Simulation summary

* Hf<sub>2</sub>InC MAX phase, under an applied pressure of 8 GPa: LDA density of states within about 0.2 eV of the Fermi energy 0.240 states/eV per atom
* HfCuRhIn in F-43m: SG4 density of states within about 0.2 eV of the Fermi energy 0.600 states/eV per atom, average electron speed at the Fermi level 4.231 10⁵ m/s, orientationally averaged unscreened plasma frequency 4.270 eV, product of resistivity and electron mean free path, averaged over directions 12.16 10⁻¹⁶ Ω m²
* Mo<sub>2</sub>CuRh in P4/mmm, in the unit cell of Mo<sub>2</sub>IrRh: optB88-vdW density of states within about 0.2 eV of the Fermi energy 1.059 states/eV per atom, average electron speed at the Fermi level 3.427 10⁵ m/s
* NiAuBi<sub>2</sub> in P-3m1: r2SCAN density of states within about 0.2 eV of the Fermi energy 0.458 states/eV per atom
* HfCu<sub>2</sub>Al in P6<sub>3</sub>/mmc: r2SCAN density of states within about 0.2 eV of the Fermi energy 0.305 states/eV per atom
* CuO in P4<sub>2</sub>/mmc: rSCAN density of states within about 0.2 eV of the Fermi energy 0.535 states/eV per atom, average electron speed at the Fermi level 3.090 10⁵ m/s
* WRuIr<sub>2</sub> in I-4m2: PBEsol density of states within about 0.2 eV of the Fermi energy 0.728 states/eV per atom, average electron speed at the Fermi level 4.850 10⁵ m/s, Hill-averaged shear modulus G<sub>H</sub> 217.5 GPa, E<sub>VRH</sub> 545.0 GPa, c<sub>11</sub> 572.9 GPa, c<sub>12</sub> 273.5 GPa
* Cu<sub>4</sub>As in I4/m, under uniaxial strain of -1.2% in the [110] direction: PBEsol density of states within about 0.2 eV of the Fermi energy 0.295 states/eV per atom, strain energy E<sub>s</sub> 0.533 meV atom⁻¹, σ<sub>uniaxial</sub> (tensile > 0) -1.177 GPa
* Rh<sub>3</sub>Ag<sub>2</sub>Sb in P-3m1, +2.4% biaxial strain in (0001), no Poisson relaxation: rMS-RPBEl density of states within about 0.2 eV of the Fermi energy 0.963 states/eV per atom
* Si<sub>5</sub>C<sub>3</sub> in R3m, uniaxial ε_[0001] = +2%, ε<sub>⊥</sub> = 0: r2SCAN density of states within about 0.2 eV of the Fermi energy 0.161 states/eV per atom, strain energy E<sub>s</sub> 6.886 meV atom⁻¹, σ<sub>uniaxial</sub> (tensile > 0) 8.666 GPa
* RuPt<sub>2</sub>AuAl<sub>2</sub> in P-4m2: mBEEF density of states within about 0.2 eV of the Fermi energy 0.579 states/eV per atom
* Pt<sub>2</sub>CuGa in I4/mmm: PBEsol density of states within about 0.2 eV of the Fermi energy 0.256 states/eV per atom, average electron speed at the Fermi level 9.580 10⁵ m/s, Hill-averaged shear modulus G<sub>H</sub> 71.15 GPa, E<sub>VRH</sub> 192.8 GPa, c<sub>11</sub> 294.3 GPa, c<sub>12</sub> 187.7 GPa
* MgAgSn in F-43m: r2SCAN density of states within about 0.2 eV of the Fermi energy 0.346 states/eV per atom, average electron speed at the Fermi level 10.21 10⁵ m/s, orientationally averaged unscreened plasma frequency 6.739 eV, product of resistivity and electron mean free path, averaged over directions 11.95 10⁻¹⁶ Ω m²
* LiRuAs in P-62m: N12-SX density of states within about 0.2 eV of the Fermi energy 0.198 states/eV per atom
* SnGe<sub>3</sub>C<sub>2</sub> in P3m1, biaxially strained by +1.6% in the (0001) plane: OFR2 density of states within about 0.2 eV of the Fermi energy 0.113 states/eV per atom, strain energy E<sub>s</sub> 4.539 meV atom⁻¹, average of the two in-plane principal stresses (tension taken as positive) 3.361 GPa
* AgGa in R-3m: PBEsol density of states within about 0.2 eV of the Fermi energy 0.344 states/eV per atom, average electron speed at the Fermi level 10.79 10⁵ m/s, orientationally averaged unscreened plasma frequency 9.188 eV, ħω_p,ab 9.782 eV, Drude plasma energy ħω_p along the c axis 7.865 eV, product of resistivity and electron mean free path, averaged over directions 7.452 10⁻¹⁶ Ω m²
* HfNbNi in Ima2, in the unit cell of TaNbNi: r2SCAN density of states within about 0.2 eV of the Fermi energy 0.908 states/eV per atom, orientationally averaged unscreened plasma frequency 3.682 eV, product of resistivity and electron mean free path, averaged over directions 12.11 10⁻¹⁶ Ω m²
* ThCr2Si2-type LaCo2P2 in I4/mmm, at 4 GPa: PBEsol density of states within about 0.2 eV of the Fermi energy 0.748 states/eV per atom, spin polarization ratio near the Fermi energy 38.24 %, largest on-site spin moment 0.369 μB [measured: LaCo2P2 (tetragonal, I4/mmm) at ambient pressure: ordered moment = 0.4 μB (for Co)]
* Ti<sub>2</sub>SiAsTe<sub>2</sub> in P-4m2: rVV10 density of states within about 0.2 eV of the Fermi energy 0.370 states/eV per atom, Hill-averaged shear modulus G<sub>H</sub> 30.62 GPa, E<sub>VRH</sub> 76.19 GPa, c<sub>11</sub> 150.1 GPa, c<sub>12</sub> 43.39 GPa, c<sub>13</sub> 21.53 GPa
* In<sub>2</sub>Al<sub>2</sub>N<sub>3</sub>Sb in Pm: HSE06 density of states within about 0.2 eV of the Fermi energy 0.078 states/eV per atom
* Mg<sub>2</sub>AuZn<sub>3</sub> in R-3m: AM05 density of states within about 0.2 eV of the Fermi energy 0.260 states/eV per atom
* Ti<sub>4</sub>MoAl in P4/mmm: r2SCAN+rVV10 density of states within about 0.2 eV of the Fermi energy 1.186 states/eV per atom
* Rb2PdF5 in P4/mmm, at 7.5 GPa: LDA density of states within about 0.2 eV of the Fermi energy 0.061 states/eV per atom
* Sm<sub>2</sub>Rh<sub>6</sub>BC in Fm-3m: PBEsol density of states within about 0.2 eV of the Fermi energy 2.202 states/eV per atom, spin polarization ratio near the Fermi energy 79.06 %, largest on-site spin moment 5.275 μB
* YNi<sub>4</sub>In in F-43m: r2SCAN+rVV10 density of states within about 0.2 eV of the Fermi energy 0.672 states/eV per atom
* Nb<sub>2</sub>Mo<sub>3</sub>Al in R-3m: r2SCAN+SOC density of states within about 0.2 eV of the Fermi energy 0.442 states/eV per atom
* Ti2InN in R-3m, on the lattice of Hf2InN: HSE06 density of states within about 0.2 eV of the Fermi energy 0.462 states/eV per atom, average electron speed at the Fermi level 3.652 10⁵ m/s
* Ba<sub>2</sub>SrSc in F-43m: rMS-RPBEl density of states within about 0.2 eV of the Fermi energy 1.538 states/eV per atom, average electron speed at the Fermi level 1.963 10⁵ m/s
* Sr<sub>2</sub>AuGe in Amm2, in the unit cell of Sr<sub>2</sub>IrGe: OFR2 density of states within about 0.2 eV of the Fermi energy 0.683 states/eV per atom, average electron speed at the Fermi level 3.523 10⁵ m/s
* CaAuInGa in C2/m, under an applied pressure of 4.5 GPa: HSE12 density of states within about 0.2 eV of the Fermi energy 0.219 states/eV per atom
* A15 V3Pb in Pm-3n: rVV10 density of states within about 0.2 eV of the Fermi energy 1.553 states/eV per atom
* B2 CoGa in Pm-3m, +3% biaxial strain in the (111) plane, other dimensions held: PBEsol density of states within about 0.2 eV of the Fermi energy 0.768 states/eV per atom, average electron speed at the Fermi level 2.526 10⁵ m/s, strain energy E<sub>s</sub> 28.55 meV atom⁻¹, average of the two in-plane principal stresses (tension taken as positive) 12.23 GPa